First-principles data

Sr8CaCu4Re3O24 (space group Pm-3m) by r²SCAN+U → V/N 13 A^3/atom [expt.: volume = 12.66 Å³/atom (diffraction)]
LaRhCuGa2 (space group P4/nmm) by r2SCAN meta-GGA → V/N 19 A^3/atom